crystal, space group, theory, computed electronic band gap [eV], lab value
Li2O, Pn-3m, HSE, 4.23, Li2O (Fm-3m): optical gap = 6.6 eV (optical absorption)